Computed values

In the lab, HgS (F-43m) shows a volume of 25.05 Å³/atom (diffraction).
Task: estimate the GGA-PBEsol result for β-mercury(II) sulfide (remark: doubtful).
Answer: mean atomic volume 25.6 Å3/atom

Q: What does GGA-PBEsol give for monoclinic Pb1 Si3 Sn6 (No. 8) (-4.5% uniaxial strain along [100])?
A: The mean atomic volume is 29.6 Å3/atom.

Task: estimate the PET-OMat-S (machine-learned potential) result for orthorhombic Pd1 Pt1 Sn8 (No. 21) (-1% uniaxial strain along [100]).
Answer: mean atomic volume 24.8 Å3/atom

Task: estimate the optB88-vdW result for 4H-germanium carbide (No. 186) (started as P63mc (form 2)).
Answer: mean atomic volume 12.5 Å3/atom

As measured, Pd (Fm-3m) has a volume of 14.71 Å³/atom (diffraction).
Q: What does GGA-PBE give for face-centered cubic palladium?
A: The mean atomic volume is 15.5 Å3/atom.

Measurements on HfRh3 (Pm-3m) find a volume of 14.96 Å³/atom (diffraction).
Task: estimate the r2SCAN+SOC result for L12 HfRh3.
Answer: mean atomic volume 15.0 Å3/atom

As measured, Fe (Im-3m) has a volume of 11.64 Å³/atom (10 K, diffraction).
Q: What does DFT-LDA give for alpha-elemental iron?
A: The mean atomic volume is 10.4 Å3/atom.

Task: estimate the PET-OMat-S (machine-learned potential) result for tetragonal Nb1 Ru2 Ta1 (No. 123) (+1.6% biaxial strain in the (001) plane).
Answer: mean atomic volume 16.4 Å3/atom

Task: estimate the GFN1-xTB (tight binding) result for kochkarite (PbBi4Te7) (P-3m1) (+1.5% biaxial strain in the (0001) plane).
Answer: mean atomic volume 30.5 Å3/atom

Q: What does GGA-PBEsol give for SiGe (P21/m)?
A: The mean atomic volume is 21.3 Å3/atom.

Task: estimate the PBE+U result for trigonal Al2 Cr2 Li2 O7 (No. 163).
Answer: mean atomic volume 13.6 Å3/atom

Task: estimate the MACE-MPA-0 (machine-learned potential) result for orthorhombic Mo6 Nb1 W1 (No. 47) (+2.4% uniaxial strain along [100]).
Answer: mean atomic volume 16.2 Å3/atom

Task: estimate the GGA-PBE result for rhombohedral Li1 Na1 Nb2 O6 (No. 146) (+0.8% biaxial strain in the (11-20) plane).
Answer: mean atomic volume 11.9 Å3/atom

Q: What does GGA-PBE give for rhombohedral As1 In6 P5 (No. 146)?
A: The mean atomic volume is 26.9 Å3/atom.

Q: What does GFN1-xTB (tight binding) give for hexagonal Se6 Si1 W6 Zn1 (No. 174)?
A: The mean atomic volume is 19.9 Å3/atom.

Task: estimate the PET-OMat-S (machine-learned potential) result for orthorhombic Mo2 P4 Ta1 W1 (No. 25) (-0.8% biaxial strain in the (001) plane).
Answer: mean atomic volume 14.8 Å3/atom

Task: estimate the PET-OMat-S (machine-learned potential) result for ScSr2TaO6 (Pmm2) (+1% uniaxial strain along [100]).
Answer: mean atomic volume 13.7 Å3/atom

Q: What does SevenNet-0 (machine-learned potential) give for orthorhombic Hf1 N3 Ta1 Ti1 (No. 44)?
A: The mean atomic volume is 10.8 Å3/atom.

Task: estimate the PET-OMAD-S (machine-learned potential) result for Ta3NbC3Si (Immm).
Answer: mean atomic volume 12.4 Å3/atom

Q: What does PBE+D3(BJ) give for tetragonal Cd1 Hg1 Se2 (No. 115)?
A: The mean atomic volume is 29.3 Å3/atom.

Task: estimate the GGA-PBEsol result for In4Ga2As3Sb3 (C2) (-1.2% uniaxial strain along [001]).
Answer: mean atomic volume 29.1 Å3/atom

Task: estimate the GFN1-xTB (tight binding) result for orthorhombic As1 Ga3 In2 P4 (No. 44).
Answer: mean atomic volume 23.8 Å3/atom

Experimentally, ZnS (P63mc) has a volume of 19.81 Å³/atom (4-layer polytype, diffraction).
Task: estimate the optB88-vdW result for 4H-zinc monosulfide (started as P63mc (form 1)).
Answer: mean atomic volume 20.1 Å3/atom

In the lab, unstrained AlAs (F-43m) shows a volume of 22.67 Å³/atom (diffraction).
Task: estimate the GFN1-xTB (tight binding) result for zinc-blende AlAs (F-43m) (-0.75% uniaxial strain along [111]).
Answer: mean atomic volume 21.6 Å3/atom